First-principles data

formula; space group; system; theory; remark; result; experiment
tetragonal Zr2SiGeO8; I-4m2, tetragonal; -; HSE; -; bulk modulus 221 GPa; -
monoclinic dizirconium carbide (Zr2C); C2/m, monoclinic; C-site Cl, 1 of 12 replaced; r²SCAN; -; density of states within about 0.4 eV of the Fermi level 0.598 states/eV per atom; -
tetragonal AlPtLaSi2(100) surface; I4mm, tetragonal; t_film = 8.7 Å; HSE; doubtful: it includes the strain energy of another functional's geometry; surface energy 1.10 J/m²; -
InRhF6; C2/m; neutral In-on-Rh antisite, 32-atom cell; vdW-DF; -; "calculated widest gap near the Fermi level 1.802 eV; calculated gap between filled and empty levels 1.802 eV"; -
orthorhombic Mo6NbTa5(001) surface; Immm, orthorhombic; t_film = 13.5 Å; r²SCAN; -; surface energy 2.92 J/m²; -
Y17SbB36; R-3m; -; GGA-PBEsol; -; density of states within about 0.4 eV of the Fermi level 0.306 states/eV per atom; -
Ta6CoSn2; P31m; neutral H interstitial, 27-atom cell; GGA-PBEsol; -; density of states within about 0.4 eV of the Fermi level 0.646 states/eV per atom; -
monoclinic Ga2Pt4Ca3; C2/m, monoclinic; -; HSE; -; calculated band gap 0.00 eV; -
tetragonal Nb5Ta2Ti; I4/mmm, tetragonal; -; OFR2; -; density of states within about 0.4 eV of the Fermi level 1.531 states/eV per atom; -
Cr3W; -; film, in (110) orientation,, ~8 Å thick, outermost Cr replaced by Fe; GGA-PBEsol; -; "mean distance to the nearest neighbour 2.449 Å; height between the outermost atoms 6.119 Å; distance from a replaced site to the nearest atom of the rest of the film 2.414 Å"; -
Li6UO6; R-3m; N substituting for O, 1 in 24; r²SCAN; -; substitution energy 5.54 eV; -
TaNiB; Cmcm; (001) surface, 6.1 Å film; GGA-PBEsol; -; calculated band gap 0.00 eV; -
triclinic disilver dimolybdate (Ag2Mo2O7); P-1, triclinic; -; HSE; doubtful: this method may have relaxed the cell to another structure than the given one; "calculated widest gap near the Fermi level 3.442 eV; calculated gap between filled and empty levels 3.442 eV"; band gap = 2.63 eV (diffuse reflectance)
Hf2Ti3Ge4; P21/c; (100) surface, 12.9 Å film; HSE; -; work function 4.90 eV; -
trigonal VTaHf; P3m1, trigonal; -; GGA-PBEsol; -; volume 17.4 Å³ per atom; -
SrO3; Aea2; (100) surface, 11.7 Å film; DFT-LDA; -; ionization potential 4.28 eV; -
cubic RuMnNbTi; F-43m, cubic; -; r²SCAN; -; calculated band gap 0.00 eV; -
orthorhombic PdMg2O4; Cmmm, orthorhombic; Pd-site Cu, 1 of 4 replaced; OFR2; -; "net spin moment of the cell 1 μB; largest spin moment on one atom 0.383 μB"; -
monoclinic Al5P3As2; C2, monoclinic; neutral missing P atom (site 1 of 2), 30-atom supercell, elemental reference states; GGA-PBEsol; -; formation energy 4.17 eV; -
monoclinic Al6GaInSb8; Cm, monoclinic; -; DFT-LDA; -; mean electron effective mass 0.08 electron masses; -
tetragonal BaGeP2(110) surface; I-42d, tetragonal; t_film = 5.1 Å; HSE; -; electron affinity 2.68 eV; -
hexagonal vanadium disilicide(11-20) surface; -; t_film = 7.5 Å; r²SCAN+D3(BJ); -; density of states within about 0.2 eV of the Fermi level 0.612 states/eV per atom; -
orthorhombic PdRh5Mn6; Cmmm, orthorhombic; -; GGA-PBEsol; -; bulk modulus 195 GPa; -
monoclinic ZrCaAsPO8; Cm, monoclinic; -; r²SCAN; -; volume 13.7 Å³ per atom; -